DFT results

At the revTPSS level, face-centered cubic rhodium shows a bulk modulus of 299 GPa. Experimentally, it has a bulk modulus of 276 GPa (fcc, 298 K, annealed).
At the MACE-MPA-0 (machine-learned potential) level, SrPbZr2O6 (space group Pmm2) shows a bulk modulus of 127 GPa.
According to r²SCAN, cubic potassium cadmium fluoride (space group No. 221) has a bulk modulus of 66 GPa.
According to SevenNet-l3i5+D3(BJ) (machine-learned potential), lanthanum lutetium oxide (LaLuO3) (space group No. 156) (with the lattice vectors of LaScO3) has a bulk modulus of 151 GPa.
According to LDA, ordered Mg0.8Hg0.2Te (space group No. 44) (remark: doubtful: the cell isn't fully relaxed) has a bulk modulus of 38 GPa.
At the PET-OMat-S (machine-learned potential) level, AlCo2Ir (space group No. 123) shows a bulk modulus of 192 GPa.
At the GGA-PBE level, B2 CoTi (space group No. 221) shows a bulk modulus of 163 GPa. In experiments on CoTi (Pm-3m), the bulk modulus is 154 GPa.
At the LDA level, CuO2Sn (space group No. 99) shows a bulk modulus of 40 GPa.
According to PET-OMat-S (machine-learned potential), Hg2Be5S6Te (space group R3m) has a bulk modulus of 66 GPa.
At the GGA-PBE level, lanthanum bismuthide (LaBi) (space group No. 225) shows a bulk modulus of 47 GPa. Experimentally, LaBi (Fm-3m) has a bulk modulus of 52 GPa (rock salt (B1), powder, high-pressure synchrotron XRD).
According to GGA-PBEsol, Hg3Mg3Se2Te4 (space group No. 156) (with the lattice vectors of Cd3Hg3Se2Te4) has a bulk modulus of 37 GPa.
At the r2SCAN+D3(BJ) level, Mg2TiSiO6 (space group R3) shows a bulk modulus of 198 GPa.
At the r²SCAN level, Mg5O6Zn (space group No. 123) shows a bulk modulus of 171 GPa.
At the GGA-PBE level, Cl6Rb2Ta (space group No. 225) shows a bulk modulus of 10 GPa.
According to SevenNet-l3i5 (machine-learned potential), AlInO3 (space group No. 161) has a bulk modulus of 167 GPa.
According to GGA-PBEsol, BeCd2HgSe4 (space group No. 25) has a bulk modulus of 56 GPa.
At the EAM (force field) level, Co6Fe5NiPt2 (space group No. 99) shows a bulk modulus of 207 GPa.
At the GGA-PBE level, WPd (space group P4/mmm) shows a bulk modulus of 256 GPa.
At the MACE-MPA-0+D3(BJ) (machine-learned potential) level, ordered Na0.5Li0.5S (space group No. 156) shows a bulk modulus of 33 GPa.
According to PET-MAD-S 1.6 (machine-learned potential), Ge3InRh2 (space group No. 42) has a bulk modulus of 127 GPa.
At the MACE-MPA-0 (machine-learned potential) level, FeGeIr3Ni3 (space group No. 99) (remark: not the ground state) shows a bulk modulus of 229 GPa.
At the GGA-PBE level, zinc-blende CdSe (space group F-43m) shows a bulk modulus of 45 GPa. As measured, CdSe (P63mc) has a bulk modulus of 53 GPa.
According to CHGNet 0.3.0 (machine-learned potential), antiperovskite OPbSr3 has a bulk modulus of 51 GPa.
At the r2SCAN+rVV10 level, ordered AlSe0.75S0.25 (space group No. 156) shows a bulk modulus of 32 GPa.